Compound  Space group  System  Functional  Remark  Result  measured
orthorhombic Ge3Pb5O8  #44  -  PBEsol  -  average electron effective mass 0.35 m₀  -
tetragonal AgCu2AuSn2  #107  at 3 GPa  PBE  -  average DOS within approximately ±0.2 eV of the Fermi level 0.326 states/eV per atom  -
trigonal Pb2Si3C4Ge  #156  -  rev-vdW-DF2  -  length of lattice vector a 3.197 angstrom; unit-cell parameter c 17.10 angstrom; ρ 6.798 g/cm^3; mean nearest-neighbor separation 2.077 angstrom; shortest Si nearest-neighbour distance 1.854 angstrom; maximum distance from Si to its first-shell neighbors 1.943 angstrom  -
cubic Sb2PAs  #198  -  PBE  -  E_f 0.3 eV/atom  -
tetragonal KTi2CP  #99  -0.75% biaxial strain in the (110) plane  MACE-MPA-0 (machine-learned potential)  -  strain energy per atom 0.802 meV/atom; average in-plane stress (tensile positive) -0.793 GPa  -
orthorhombic Y4AgNiO8  #65  -  r2SCAN  -  max. atomic spin moment ms 1.330 μB  -
trigonal PbZnSe2  #156  -  LDA  -  calculated E_gap 0.5 eV  -
trigonal Rb2ZnPtCl6  #164  -  SevenNet-l3i5 (machine-learned potential)  without LO-TO splitting  highest phonon wavenumber at q = 0 (without LO–TO splitting) 264 1/cm  -
orthorhombic Ni3Sn2  #62  -2% biaxial strain in the (001) plane  PBEsol  -  length of lattice vector a 6.919 angstrom; b-axis lattice constant 5.044 angstrom; unit-cell parameter c 8.211 angstrom; ρ 9.585 g/cm^3; mean nearest-neighbor separation 2.480 angstrom; shortest Ni nearest-neighbour distance 2.445 angstrom  Ni3Sn2 (Pnma): a = 7.121, b = 5.193, c = 8.145 Å (powder XRD, on the paper's own axes)
orthorhombic GaB5N3P3  #38  -  GFN1-xTB (tight binding)  doubtful: it relaxed to a cell whose proportions differ from the given one's by over 8%  mean atomic volume 13 Å³ per atom  -
tetragonal Mg2HfNbO6  #123  -  PBEsol  without LO-TO splitting  highest phonon wavenumber at q = 0 (without LO–TO splitting) 812 1/cm  -
rhombohedral K2Br3  #167  -  PBEsol  -  length of lattice vector a 8.716 angstrom; unit-cell parameter c 16.00 angstrom; ρ 3.009 g/cm^3; mean nearest-neighbor separation 3.200 angstrom; shortest Br nearest-neighbour distance 3.200 angstrom; maximum distance from Br to its first-shell neighbors 3.223 angstrom  -
BaCaF4  R-3m  +2% biaxial strain in the (0001) plane, other dimensions held  PET-MAD-S 1.6 (machine-learned potential)  -  strain energy per atom 6.006 meV/atom; average in-plane stress (tensile positive) 2.760 GPa  -
monoclinic In2Ga3Al3N8  #8  -  PBE  -  length of lattice vector a 21.96 angstrom; b-axis lattice constant 3.263 angstrom; unit-cell parameter c 5.697 angstrom; ρ 5.314 g/cm^3; mean nearest-neighbor separation 1.947 angstrom; interaxial angle β in the conventional cell 104.8 deg  -
chalcopyrite magnesium silicon diphosphide  -  +1.6% uniaxial strain along [001]  SCAN  -  average electron effective mass 0.35 m₀  -
Al2PAs  P3m1  -  PET-OMAD-S (machine-learned potential)  -  bulk modulus K 74 GPa  -
trigonal Al2CS  #156  -  revTPSS  doubtful  directionally averaged hole effective mass (harmonic mean) 0.518 m₀  -
Al  Fm-3m  -  PBEsol  -  bulk modulus K 83 GPa  bulk modulus = 70 GPa
trigonal Si4C3Ge  #156  -  LDA  doubtful: it includes the strain energy of another functional's geometry  E_f 0.1 eV/atom  -
orthorhombic LiAuTe  #70  -  PET-OMAD-S (machine-learned potential)  -  bulk modulus K 26 GPa  -
alpha-moly disilicide  #139  -  PET-MAD-S 1.6 (machine-learned potential)  -  lowest optical-branch frequency at the BZ center (negative for an imaginary mode) 270.2 1/cm  -
GeBiSbS4  -  sheet  PBEsol  -  IP 5.7 eV  -
orthorhombic Cd2Zn3Se4Te  #44  -  Stillinger-Weber (force field)  -  mean atomic volume 26 Å³ per atom  -
monoclinic caustic soda  -  -2% biaxial strain in the (001) plane  r2SCAN  -  calculated smallest direct gap 3.732 eV  -
orthorhombic InAlAsP  #25  -  PBEsol  -  length of lattice vector a 4.067 angstrom; b-axis lattice constant 4.092 angstrom; unit-cell parameter c 5.766 angstrom; ρ 4.287 g/cm^3; mean nearest-neighbor separation 2.451 angstrom; shortest As nearest-neighbour distance 2.460 angstrom  -
In2Ga3P5  R3m  -  LDA  -  calculated smallest direct gap 0.658 eV  Ga0.6In0.4P (alloy, F-43m): band gap = 1.85 eV (approximate; 30-35 nm film made by In ion implantation of GaP(111) and annealing)
rhombohedral ordered Sc0.5Ga0.5N  #166  -  PBE  -  length of lattice vector a 3.142 angstrom; unit-cell parameter c 14.95 angstrom; ρ 5.562 g/cm^3; mean nearest-neighbor separation 2.188 angstrom; shortest N nearest-neighbour distance 2.176 angstrom; maximum distance from N to its first-shell neighbors 2.226 angstrom  -
monoclinic Nb2TiVS8  #8  +3% biaxial strain in the (001) plane  PBEsol  -  length of lattice vector a 14.73 angstrom; b-axis lattice constant 4.943 angstrom; unit-cell parameter c 7.545 angstrom; ρ 3.463 g/cm^3; mean nearest-neighbor separation 2.331 angstrom; shortest Ti nearest-neighbour distance 2.269 angstrom  -
monoclinic LiAgCuSe2  #12  -  PBE  -  average DOS within approximately ±0.2 eV of the Fermi level 0.358 states/eV per atom  -
trigonal ordered Ga0.5Al0.5N  #156  +0.8% biaxial strain in the (0001) plane  PET-MAD-S 1.6+D3(BJ) (machine-learned potential)  -  strain energy per atom 1.888 meV/atom; average in-plane stress (tensile positive) 3.450 GPa  -
tetragonal Sc2GaAlN4  #123  -  PBEsol  -  E_f -1.3 eV/atom  -
Pb2ZrTiO6  Amm2  at 5 GPa  SevenNet-0 (machine-learned potential)  -  mean atomic volume 14 Å³ per atom  -